DFT results

formula  symmetry  system  measured  theory  remark  result
Ti2Co21B6  Fm-3m  -  -  r2SCAN  -  volume 9.7 Å³ per atom
Ga2Si2O7  C2/m  -  -  r2SCAN  -  energy of formation -2.54 eV per atom
Zn4SeS3  I-42m  -  -  r2SCAN  -  energy of formation -0.94 eV per atom
magnesium cyanamide  R3̄m  -  -  r²SCAN+rVV10  -  density 2.50 g/cm³; energy above competing phases -325 meV/atom; cohesive energy 5.57 eV/atom
ordered Ga₀.₅Al₀.₅P  Cm  -  -  r2SCAN  -  volume 21.4 Å³ per atom
zinc gallium titanium nitride (ZnGaTiN₃)  P2₁  -  -  r2SCAN  -  shear modulus 75 GPa; Young's modulus 198 GPa
In4GaN5  I-4  (120) surface  -  r²SCAN+rVV10  -  surface energy 1.79 J/m²
YSi₃O  P3̄m1  -  -  HSE06  -  computed least direct gap 1.64 eV
magnesium indium nitride (Mg₆In₂N)  P4/mmm  -  -  isotropic Eliashberg theory in r²SCAN  -  superconducting temperature by isotropic Eliashberg theory 0.0 K
Al₄Ga₂MgSiN₈  Pm  -  -  r²SCAN+rVV10  -  computed band gap 3.51 eV
Cu₇Bi₈AgO₈Se₂S₆  Pmm2  -  -  Meep, on r²SCAN+rVV10 with the gap of HSE06  -  wire-grid transmittance at 248 nm 41 %
magnesium nickel oxide (MgNi₃O₄)  I4/mmm  -  -  r²SCAN+U  -  shear modulus 115 GPa; Young's modulus 291 GPa
rhombohedral BiFeO3  R3c  -  density 8.38 g/cm³ (bulk)  r²SCAN+U  -  density 8.30 g/cm³; energy above competing phases 4 meV/atom
Ge₅As₄P₂₅  P1̄  -  -  r²SCAN+rVV10  -  density 3.27 g/cm³; energy above competing phases 17 meV/atom; cohesive energy 3.56 eV/atom
lithium copper oxide (LiCuO₂)  I4₁/amd  -  -  r²SCAN+U+rVV10  -  shear modulus 99 GPa; Young's modulus 242 GPa
bismuth oxide  Pnma  -  Bi2O3 (cubic): refractive index 2.42 (at 589 nm)  r²SCANh, of the electrons alone, at long wavelengths  -  birefringence 0.396; refractive index 2.331
intermetallic ErGa₆  P4/nbm  (101)-oriented surface  -  r2SCAN  -  work function 4.02 eV
yttrium scandium iridium sulfide (Y₂ScIrS₆)  P2₁/c  (111̄)-oriented surface  -  r2SCAN  may be polar  surface energy 0.93 J/m²
barium palladium sulfide (Ba₃Pd₂S)  Cmmm  spin-orbit: if heavy  -  r²SCAN with the coupling to phonons  -  Sommerfeld coefficient γ in r2SCAN, with any correction for spin-orbit coupling 2.77 mJ/(mol K²)
inverse Heusler CoFe₂Si  -  -  -  r2SCAN  -  shear modulus 111 GPa; Young's modulus 285 GPa
ordered Hg₀.₅Cd₀.₅S  I4̄2d  temperature: 300  -  Boltzmann equation in r²SCAN+rVV10  -  mean lattice thermal conductivity at 300 K by the Boltzmann equation in r2SCAN 0.66 W/(m K); lattice thermal conductivity in its worst direction at 300 K by the Boltzmann equation in r2SCAN 0.63 W/(m K); ratio of the best direction's lattice thermal conductivity to the worst's at 300 K by the Boltzmann equation in r2SCAN 1.14; mean width of the phonons, as a share of their frequency, in r2SCAN with dispersion forces at 300 K 5.6 %; share of the lattice thermal conductivity that is tunnelling between modes at 300 K by the Boltzmann equation in r2SCAN 21.71 %
tungsten nickel boride (WNiB)  Pnma  -  -  Meep, on r²SCAN  -  wire-grid extinction ratio at 365 nm 37.6 dB; wire-grid transmittance at 365 nm 64 %
gadolinium yttrium aluminum oxide (GdYAl₂O₆)  Pmn2₁  -  -  r2SCAN  -  shear modulus 124 GPa; Young's modulus 309 GPa
carbon  Immm  -  -  AMSET without the carriers' screening of phonons (r²SCAN's bands fitted to HSE06's, with spin-orbit coupling)  -  mobility of electrons at 600 K by AMSET 96 cm²/(V s); Seebeck coefficient with 10¹⁹ electrons per cm³ at 600 K by AMSET -473 μV/K; mobility of electrons at 600 K by AMSET along the second-best axis 72 cm²/(V s); rate at which polar phonons scatter electrons in the pure crystal at 600 K 7.4 per ps; share of polar phonons in the pure crystal's scattering of electrons at 600 K 44 %; conductivity with 10¹⁹ electrons per cm³ at 600 K by AMSET 36 S/cm
radium lead titanium oxide (Ra₂PbTiO₆)  Amm2  -  -  r²SCAN, averaged at 300 K, over all directions  -  mean hole mass 2.20 mₑ
potassium gallium telluride (KGaTe₂)  I4/mcm  -  -  r²SCAN+rVV10  -  shear modulus 15 GPa; Young's modulus 38 GPa
reidite (ZrSiO4)  I41/a  -  -  HSE06  -  net moment 0.00 μB per atom
zirconia  Pca2₁  -  ZrO2 (phase not stated): thermal conductivity 2 W/(m K) (ceramic, stabilised)  r2SCAN  -  lattice thermal conductivity along a at 300 K by the Boltzmann equation in r2SCAN 8.21 W/(m K); lattice thermal conductivity along b at 300 K by the Boltzmann equation in r2SCAN 7.78 W/(m K); lattice thermal conductivity along c at 300 K by the Boltzmann equation in r2SCAN 9.73 W/(m K); free path beyond which half of the heat is carried at 300 K by the Boltzmann equation in r2SCAN 31.1 nm; mean lattice thermal conductivity with one isotope of each element at 300 K by the Boltzmann equation in r2SCAN 8.66 W/(m K); share of the heat-carrying phonons' scattering that is by four-phonon collisions at 300 K by the Boltzmann equation in r2SCAN 2.6 %
yttrium chromate(V)  I4₁/a  -  YCrO4 (I41/amd): volume 13.17 Å³/atom (diffraction)  r2SCAN  -  volume 11.7 Å³ per atom
rutile TiO2  P42/mnm  -  highest zone-centre phonon 826 cm⁻¹ (rutile, single crystal, B2g mode)  HSE06  without LO-TO splitting  top optical phonon 828 cm⁻¹
cuprite cuprous oxide  -  (111)-oriented surface  -  r2SCAN  -  surface energy 0.83 J/m²
BiLiGeS₄  P4/nnc  -  -  r²SCAN+rVV10  -  shear modulus 17 GPa; Young's modulus 40 GPa